DFT results

RbTl2Cr3O12 in C2/m; r2SCAN; energy of formation -1.63 eV per atom
Hg3I (mercury iodide) in Cmmm; r2SCAN+rVV10, for the best-conducting or the mean polarisation; photon energy at which transitions between bands give an ε2 of 1 for the best-conducting or the mean polarisation 0.98 eV; energy of the lowest plasmon for the best-conducting or the mean polarisation 1.00 eV
Ruddlesden-Popper Ba2ZrO4 in I4/mmm; r2SCAN+rVV10; static permittivity 32.5
Ba-Rh-In-Sn compound BaRhInSn2 in I4mm; r2SCAN; density 7.36 g/cm³; energy above competing phases 32 meV/atom; cohesive energy 3.89 eV/atom; states at Fermi level 0.60 per eV per atom
V6ReGa in Pm-3; r2SCAN; density 8.62 g/cm³; cohesive energy 5.05 eV/atom; states at Fermi level 0.70 per eV per atom
La-Au-In-Sn compound LaAu3In3Sn in Pmm2; r2SCAN; energy above competing phases 36 meV/atom; states at Fermi level 0.38 per eV per atom
gamma-CuCl; r2SCAN; static permittivity 6.9 [lab value: static permittivity = 7.9 (300 K)]
Mg-In compound Mg3In in P63/mmc; r2SCAN, from the optical spectrum; plasma energy of the free electrons 6.91 eV
LaRh2Si2N in I4/mmm; PBEsol; coherence length without defects 284 nm; product of λ and the phonons' mean square energy 385 meV²; spread of the superconducting gap over the Fermi surface 83 %; London penetration depth without defects 57 nm; logarithmic mean energy of the phonons that couple 19.1 meV
PbGa2Br4 (lead gallium bromide) in Cmmm; r2SCAN; electronic permittivity by r2SCAN 5.38
Li5Ti3Ge2B5O20 in Cmcm; the static χ⁽²⁾, static, by perturbation theory; largest static d for like polarisations 0.00 pm/V; powder-averaged static d 0.00 pm/V
Mg-Rh-Ag-Cd compound Mg2Rh2AgCd in P-3m1; PBE; density 7.97 g/cm³; energy above competing phases 1 meV/atom; cohesive energy 3.27 eV/atom; states at Fermi level 0.19 per eV per atom
Si(PO4)(OH) in C2/c, gap: G0W0; the Bethe-Salpeter equation (on r2SCAN's bands); binding energy of the lowest singlet exciton by the Bethe-Salpeter equation 0.794 eV; separation of the lowest singlet from the first that isn't dark 474 meV; height of the lowest singlet exciton above the lowest triplet 228.5 meV
Ga2B4O9 in C2/m; r2SCAN (remark: without LO-TO splitting); top optical phonon 1476 cm⁻¹
Th2(CN2)N2 in Cmce; r2SCAN; theoretical band gap 2.80 eV
NbN (niobium nitride) in P-62m; r2SCAN; density 7.75 g/cm³; energy above competing phases -103 meV/atom; cohesive energy 6.95 eV/atom; states at Fermi level 0.12 per eV per atom [lab value: NbN (phase not stated): density = 8470 kg/m³, or 8.47 g/cm³, cohesive energy = 347 kcal/mol]